Formula, Space group, System, measured, Theory, Volume [Å³ per atom]
GaB5N4As2, P3m1, at 8 GPa, -, rev-vdW-DF2, 10.2
Cs2KAsI6, Fm-3m, -, -, PBE, 49.5
B1 MgS, -, uniaxial strain ∥ [001]: -1.5%, unstrained MgS (Fm-3m): volume = 17.61 Å³/atom (diffraction), SevenNet-l3i5 (machine-learned potential), 17.7
B2 RhAl, Pm-3m, at 5 GPa, -, rSCAN, 13.0
Bi2Te3, R-3m, -1.6% biaxial strain in the (0001) plane, unstrained Bi2Te3 (R-3m): volume = 33.95 Å³/atom (diffraction), GFN1-xTB (tight binding), 29.9
purple plague (AuAl2), Fm-3m, -, volume = 18.00 Å³/atom (diffraction), rSCAN, 18.2
Pb2ZrNbO6, P4/mmm, -, -, MACE-MPA-0 (machine-learned potential), 14.4
Pb4S3Se, R-3m, at 1.5 GPa, -, PET-OMat-S (machine-learned potential), 27.0
CoCu, C2/m, uniaxial strain ∥ [100]: -0.8%, -, PBE, 11.4
gamma′-Fe4N, -, "AFM, alternating (111) planes", Fe4N (P-43m): volume = 10.89 Å³/atom (diffraction), PBE, 10.6
Ti2NiSi3, C222, -, -, PBE, 13.9
IrNi3GeSi3, Pm, biaxially strained by -0.75% in the (001) plane, -, PBEsol, 12.8
Ru2FeNiSi8, R3m, -, -, SevenNet-l3i5 (machine-learned potential), 13.9
PdCoPt3Ni3, P-4m2, -, -, revPBE, 13.6
shandite-type Pd3Pb2S2, -, -, -, PET-MAD-S 1.6 (machine-learned potential), 20.9
Ga2AsBr, R3m, biaxially strained by +0.5% in the (0001) plane, -, LDA, 26.2